DFT results

When cubic indium tin bismuth antimonide (In4Sn4BiSb3) [P-43m] is calculated with PET-OMAD-S (machine-learned potential), the cell volume per atom is 31.3 Å³ per atom.
When unstrained Ba3V2O8 (R-3m) is measured, the volume is 15.79 Å³/atom (diffraction). When gurimite (Ba3V2O8) (+0.75% strain applied along the [1-100] axis) is calculated with DFT (r2SCAN), the cell volume per atom is 15.9 Å³ per atom.
We ran r2SCAN+rVV10 on tetragonal Co-Pd-Pt compound Co2PdPt5 [I4/mmm] and found that its cell volume per atom is 14.3 Å³ per atom.
We ran DFT (r2SCAN) on tetragonal Si2C3 [I-4m2] (P = 5 GPa) and found that its cell volume per atom is 9.2 Å³ per atom.
We ran hybrid DFT (HSE06) on RbKCsTiOF5 [Imm2] and found that its cell volume per atom is 21.5 Å³ per atom.
We ran r2SCAN+rVV10 on tetragonal calcium lead tin telluride (CaPb2SnTe4) [P4/mmm] and found that its cell volume per atom is 33.2 Å³ per atom.
We ran r2SCAN+D3(BJ)-ATM on ZnCd2S3 [P-3m1] and found that its cell volume per atom is 18.7 Å³ per atom.
We ran vdW-DF2 on rhombohedral strontium nickel chloride (SrNiCl6) [R-3m] and found that its cell volume per atom is 25.3 Å³ per atom.
We ran DFT (PBEsol) on orthorhombic La3Y3Zn3AlGa2 [Imm2] and found that its cell volume per atom is 23.9 Å³ per atom.
We ran SCAN+rVV10 on hexagonal francium lutetium sulfide (FrLuS2) [P63/mmc] and found that its cell volume per atom is 27.8 Å³ per atom.
In experiments on unstrained NaCdPO4 (Pna21), the volume is 12.71 Å³/atom (diffraction). When NaCdPO4 [I-4] (-1.5% biaxial strain in the (100) plane) is calculated with DFT (r2SCAN), the cell volume per atom is 15.2 Å³ per atom.
When trigonal SrPbSO6 [P312] is calculated with hybrid DFT (HSE06), the cell volume per atom is 13.3 Å³ per atom.
When orthorhombic Mg-Rh-In compound Mg2Rh3In [Cmmm] is calculated with hybrid DFT (HSE06), the cell volume per atom is 15.3 Å³ per atom.
We ran DFT (LDA) on Bi2Se2IBr [Pm] (+1.6% uniaxial strain along [001]) and found that its cell volume per atom is 31.5 Å³ per atom.
When tetragonal strontium magnesium silver silicide (SrMgAgSi2) [I-4m2] is calculated with hybrid DFT (HSE06), the cell volume per atom is 21.2 Å³ per atom.
When CoB (Pnma) is measured, the volume is 7.86 Å³/atom (diffraction). When orthorhombic cobalt boride (CoB) [Cmcm] is calculated with DFT (r2SCAN), the cell volume per atom is 7.6 Å³ per atom.
We ran DFT (r2SCAN) on rhombohedral CdZnSeTe [R3m] and found that its cell volume per atom is 28.7 Å³ per atom.
When Zn4Se3Te [R3m] is calculated with DFT (LDA), the cell volume per atom is 23.2 Å³ per atom.
We ran DFT (PBEsol) on hexagonal Hf-Pt-Zn compound HfPtZn4 [P6/mmm] and found that its cell volume per atom is 14.9 Å³ per atom.
In experiments on Ta3Sn (Pm-3n), the volume is 18.36 Å³/atom (diffraction). We ran r2SCAN+SOC on orthorhombic Ta-Sn compound Ta3Sn [Cmcm] and found that its cell volume per atom is 18.7 Å³ per atom.
We ran HISS+SOC on tetragonal barium platinum silicide (BaPtSi3) [I4mm] and found that its cell volume per atom is 19.2 Å³ per atom.
When cubic vanadium iridium germanide (VIrGe) [F-43m] is calculated with PET-OMat-S (machine-learned potential), the cell volume per atom is 16.6 Å³ per atom.
When CdHg3Te4 [I-42m] is calculated with SOGGA, the cell volume per atom is 34.0 Å³ per atom.
We ran PET-MAD-S 1.6 (machine-learned potential) on tetragonal SrBrI [P4/nmm] and found that its cell volume per atom is 34.8 Å³ per atom.